Simulation summary

Task: estimate the LAK result for Fe₄PtNi₅ in No. 10.
Answer: density of states within about 0.2 eV of the Fermi level 0.547 states/eV per atom, spin polarisation near the Fermi level -53.64 % and largest spin moment on one atom 3.089 μB

Task: estimate the DFT-PBEsol result for Pb₂HfTiO₆ in No. 160.
Answer: hole mass (harmonic mean over directions) 0.623 m_e and energy relative to the Pmm2 structure -1.44 meV/atom

Task: estimate the DFT (LDA) result for CdGePAs in No. 160.
Answer: density of states within about 0.2 eV of the Fermi level 0.353 states/eV per atom

In the lab, MnSi (P213) shows a volume of 11.82 Å³/atom (diffraction).
Q: What does DFT-PBEsol give for B20 MnSi in P213?
A: The volume is 11.2 Å³ per atom.